Task: estimate the PBE result for TaLaO4 (No. 36) ((001) in-plane biaxial strain of +3%) (remark: doubtful).
Answer: mean electron effective mass 1.25 electron masses

Q: What does LDA give for PbTlI2Br (No. 11)?
A: The mean electron effective mass is 0.28 electron masses.

Q: What does GFN1-xTB (tight binding) give for Mo4S5Se3 (No. 156) ((0001) in-plane biaxial strain of -2%) (remark: doubtful: it relaxed to a cell whose proportions differ from the given one's by over 8%)?
A: The volume is 18 Å³ per atom.

When unstrained ZrTiO4 (zirconium titanate, Zr/Ti disordered, Pbcn) is measured, the highest zone-centre phonon is 790 cm⁻¹ (powder, Raman spectroscopy).
Q: What does PBEsol give for ZrTiO4 (I-4m2) (-3% biaxial strain in the (001) plane, other dimensions held) (remark: without LO-TO splitting)?
A: The highest zone-center phonon frequency is 751 cm⁻¹.

Q: What does PBEsol give for ZnGaAlO4 (Imma) (+0.5% biaxial strain in the (001) plane)?
A: The energy relative to the unstrained cell is 0.327 meV/atom and the mean in-plane stress, positive in tension is 1.247 GPa.

Task: estimate the PBE+D3(BJ) result for PtMoSe3Te (P3m1).
Answer: density 8.649 g/cm³, mean distance to the nearest neighbour 2.578 Å, lattice constant a 3.428 Å, lattice constant c 24.73 Å and mean distance from the Pt site to its 6 nearest neighbours 2.591 Å

Q: What does LDA give for lautite (CuAsS) ((010) in-plane biaxial strain of +1%)?
A: The density of states within about 0.4 eV of the Fermi level is 0.099 states/eV per atom, the energy relative to the unstrained cell is 1.605 meV/atom and the mean in-plane stress, positive in tension is 1.474 GPa.

Q: What does PBEsol give for ReYSi (No. 129)?
A: The density of states within about 0.2 eV of the Fermi level is 0.810 states/eV per atom.

Q: What does PBE give for V2MgO6 (No. 12) (10 GPa)?
A: The mean electron effective mass is 2.18 electron masses.

Task: estimate the PBE result for CrV3P3 (No. 12).
Answer: lattice constant a 13.29 Å, lattice constant b 3.145 Å, lattice constant c 8.724 Å and β of the conventional cell 98.70 °

Q: What does PBE+D3(BJ) give for InKH2O2 (No. 6) (remark: doubtful: it includes the strain energy of another functional's geometry)?
A: The formation energy is -1.1 eV per atom.

As measured, SiC (F-43m) has a smallest direct gap of 6.0 eV (3C, 298 K).
Task: estimate the rSCAN result for 3C-SiC (No. 216).
Answer: calculated smallest direct gap 5.075 eV